Calculations on ordered Sn0.1Ge0.3Si0.6 in Imm2 (-3% isotropic strain within the (100) plane) with r2SCAN meta-GGA yield a theoretical energy band gap of 0.00 eV.

With HSE06 hybrid DFT, we obtain for HgZn4Se2Te3 in R3m (+2.4% uniaxial strain along [11-20], other dimensions held) a theoretical energy band gap of 0.59 eV.

Calculations on BaSrTe2 in P4/mmm (+1% uniaxial strain along [001]) with M06 yield a theoretical energy band gap of 3.01 eV.

Measurements on Ta2O5 (phase not stated) find a band gap of 3.9 eV. Calculations on tantalum oxide (Ta2O5) in Pmmn with GAM yield a theoretical energy band gap of 2.92 eV.

With HSEsol, we obtain for ordered Hf0.5Zr1.5N in Amm2 a theoretical energy band gap of 0.00 eV.

With HSE06 hybrid DFT, we obtain for the Nb-Ta-Mo compound Nb2TaMo2 in I4/mmm a theoretical energy band gap of 0.00 eV.

Calculations on Zn2Hg2SeTe3 in P3m1 ((10-10) in-plane biaxial strain of -2.4%, no out-of-plane cell relaxation) with rSCAN (remark: doubtful: so small a gap may close between the k-points) yield a theoretical energy band gap of 0.03 eV.

Calculations on SrYAl4 in F-43m (-1% biaxial strain in the (110) plane) with DFT-LDA yield a theoretical energy band gap of 0.00 eV.

With HSE06 hybrid DFT, we obtain for silver aluminum chloride (AgAlCl4) in I-4 a theoretical energy band gap of 5.34 eV.

Calculations on B2PAs in I-42d (uniaxially strained by -1.5% along [110]) with HISS yield a theoretical energy band gap of 2.13 eV.

Calculations on cesium rubidium calcium hydride (CsRbCaH4) in I4mm with HSE06 hybrid DFT yield a theoretical energy band gap of 4.19 eV.

Calculations on Ta2BP in P6_3/mmc with HSE06 hybrid DFT yield a theoretical energy band gap of 0.00 eV.

As measured, AgAlO2 (R-3m) has an optical gap of 3.6 eV (powder, diffuse reflectance). Calculations on 3R-AgAlO2 with PBEsol+D3 yield a theoretical energy band gap of 1.51 eV.

Calculations on the Sc-Zr-Au compound ScZrAu6 in P4/mmm with DFT (PBEsol) yield a theoretical energy band gap of 0.00 eV.

Calculations on hafnium tantalum zirconium silicide (HfTaZrSi6) in P2 (at the lattice parameters of HfTaVSi6) with r2SCAN+D3(BJ) yield a theoretical energy band gap of 0.00 eV.

With r2SCAN meta-GGA, we obtain for cesium rubidium copper phosphide (Cs3RbCu2P2) in Pm (-2.4% isotropic strain within the (100) plane) a theoretical energy band gap of 1.02 eV.

Calculations on Zn4S2SeTe in I-42m with PBE0 yield a theoretical energy band gap of 2.99 eV.

Calculations on Mn6SiGe2 in P-62m with HSE06 hybrid DFT yield a theoretical energy band gap of 0.00 eV.

With DD-RSH-CAM, we obtain for Cs2AuAs in Cmcm (-1.5% biaxial strain in the (001) plane) a theoretical energy band gap of 1.80 eV.

Calculations on GaAlPSb in R3m with MN15-L yield a theoretical energy band gap of 0.58 eV.

Calculations on MgZn3S2Se2 in Amm2 with OFR2 yield a theoretical energy band gap of 1.95 eV.

With PBEsol+DMFT, we obtain for Sr2MnO2Cl2 in I4/mmm (+1.6% axial strain along [001] at fixed cross-section) a theoretical energy band gap of 2.69 eV.

Calculations on MgAu3B in Amm2 (on the lattice of MgRh3B) with SCAN yield a theoretical energy band gap of 0.00 eV.

Calculations on Ga3BP4 in P-4m2 (+0.75% isotropic strain within the (001) plane) with HSE06 hybrid DFT yield a theoretical energy band gap of 1.36 eV.